Q: What does PBE give for CoTi2 (P-3m1)?
A: The volume is 15 Å³/atom.
Measurements on CoTi2 (Fd-3m) find a volume of 12.70 Å³/atom (diffraction).

Task: estimate the MACE-MPA-0 (machine-learned potential) result for CoAuCu$_2$Sn$_4$ (P2/m).
Answer: formation energy -0.1 eV/atom

Q: What does LDA give for titanium (R$\bar{3}$m)?
A: The computed band gap is 0.0 eV.
In experiments on Ti (P63/mmc), the band gap is 0 eV (a metal, no gap).

Q: What does PBEsol give for Ce2Ru3Pt3B4 (P6/mmm) (+1.5% uniaxial strain along [0001])?
A: The computed band gap is 0.0 eV.

Q: What does PBE give for α-Ta5Si3 (I4/mcm) (-3% biaxial strain in the (110) plane)?
A: The strain normal to the (110) plane is 2.195 %.

Q: What does MACE-MPA-0 (machine-learned potential) give for TiMoC (P3m1) (uniaxial [0001] strain of +1%)?
A: The volume is 12 Å³/atom.

Task: estimate the PBE result for tetragonal diiron arsenide (P4/nmm) ((001) biaxial strain, ε$_∥$ = +1.5%, ε$_⊥$ = 0).
Answer: density of states within about 0.2 eV of the Fermi level 0.893 states/eV per atom, spin polarisation near the Fermi level -66.35 %, largest spin moment on one atom 2.607 μB and mean in-plane stress, positive in tension 3.710 GPa
As measured, unstrained Fe2As (Cu2Sb type, P4/nmm) has an ordered moment of 1.28 μB (for Fe, M(I) site).

Task: estimate the PBE result for TaWCo6 (P4/mmm).
Answer: density of states within about 0.2 eV of the Fermi level 0.922 states/eV per atom